Simulation summary

GGA-PBEsol run on Ni1 Pt1 (No. 166) (remark: doubtful: it includes the strain energy of another functional's geometry) finished: ΔE relative to P2 = 11.32 meV/atom
EAM (force field) run on Al2 Ni1 Ta1 (No. 119), -4.5% uniaxial deformation along [001] (remark: doubtful: it relaxed to a cell whose proportions differ from the given one's by over 8%) finished: volume = 15 A^3/atom
r²SCAN run on Ru4GeSi3 (P21), at 10 GPa finished: volume = 13 A^3/atom
HSE06@PBE run on Cs2BaSnI6 (P4/m) finished: theoretical minimum direct band gap = 2.180 eV
PET-OMat-S (machine-learned potential) run on TiV2NbO8 (Cmm2), +1.12% shear strain between [001] and [100] finished: elastic strain energy = 0.348 meV/atom, shear stress component = 0.955 GPa
MACE-MPA-0 (machine-learned potential) run on Pb1 S2 Zn1 (No. 156) finished: formation energy from the elements = -0.5 eV atom⁻¹
GGA-PBE run on GeHfCSn (R3m), at 1 GPa finished: density of electronic states g(E) within roughly 0.2 eV on either side of the Fermi level = 0.387 states/eV per atom, average Fermi velocity = 7.325 10⁵ m/s
GGA-PBEsol run on ordered Zr0.5Ti0.5O2 (No. 7) finished: theoretical band-gap energy = 3.0 eV [experiment: Zr0.5Ti0.5O2 (alloy, Pbcn): band gap 3.65 eV (diffuse reflectance at room temperature)]